{"formula": "NbO4W", "sg": "I-4m2", "xc": "PET-OMAD-S (machine-learned potential)", "Voigt–Reuss–Hill shear modulus [GPa]": 72.08, "E_VRH [GPa]": 194.0, "elastic constant C11 [GPa]": 713.3, "elastic constant C12 [GPa]": 87.28, "elastic constant C13 [GPa]": 35.38, "elastic constant C33 [GPa]": 309.2}
{"formula": "AlIn2N6Sc3", "sg": "C2/m", "xc": "DFT-PBEsol", "calculated VBM–CBM gap [eV]": 1.29}
{"formula": "ordered Mg0.25Zn0.75O", "sg": "Cm", "case": "substitutional F on the O site (FO) (site 1 of 4), under -2.4% of biaxial strain in the (11-20) plane, 1 in 16", "experiment": "Mg0.25Zn0.75O (alloy, wurtzite, P63mc): band gap = 3.8 eV (film, 300 K, optical absorption)", "xc": "DFT-PBEsol", "calculated largest energy gap near the Fermi level [eV]": 0.879, "calculated electronic gap between occupied and empty levels [eV]": 0.000}
{"formula": "thorium digermanide (ThGe2)", "sg": "Cmmm", "case": "(100) face, 6.0 Å film", "xc": "r2SCAN+D3(BJ)-ATM", "calculated VBM–CBM gap [eV]": 0.00}
{"formula": "Al2Li3(0001) surface", "sg": "R-3m", "case": "18.8 Å film", "xc": "PET-OMat-S (machine-learned potential)", "surface formation energy [J/m2]": 1.80}
{"formula": "In2SeS", "sg": "Pm", "case": "sheet, 1 layer", "xc": "PBE+D3(BJ)", "energy of cleavage [J/m2]": 0.30}
{"formula": "stishovite (SiO2)", "sg": "P42/mnm", "case": "(100) surface, 18.9 Å film", "experiment": "SiO2 (amorphous): electron affinity = 0.9 eV (298 K)", "xc": "DFT-PBEsol", "EA [eV]": 3.82}
{"formula": "FeCo2NiB2", "sg": "Cm", "xc": "DFT-PBEsol", "density of states N(E) averaged over approximately EF ± 0.4 eV [states/eV per atom]": 1.020, "spin polarization ratio near the Fermi energy [%]": -42.04, "largest on-site spin moment [μ_B]": 1.811}
{"formula": "ordered Sn0.5Ge0.5Te(010) surface", "sg": "Cm", "case": "10.7 Å film", "xc": "revPBE", "surface formation energy [J/m2]": 0.23}
{"formula": "CGeSi2(11-20) surface", "sg": "R3m", "case": "5.3 Å film", "xc": "PET-OMat-S (machine-learned potential)", "surface formation energy [J/m2]": 1.20}
{"formula": "NaCl-type cadmium(II) selenide", "experiment": "CdSe (cadmoselite, wurtzite type, P63mc): density = 5.66 g/cm³ (X-ray density)", "xc": "DFT-PBE", "lattice parameter a [Å]": 5.742, "density [g/cm^3]": 6.713, "average distance from each atom to its closest neighbor [Å]": 2.871, "mean nearest-neighbour (NN) distance of cadmium for a coordination number of 6 [Å]": 2.871}
{"formula": "CoNi2Si6", "sg": "Immm", "xc": "DFT (LDA)", "volume per atom [Å³ per atom]": 12.5}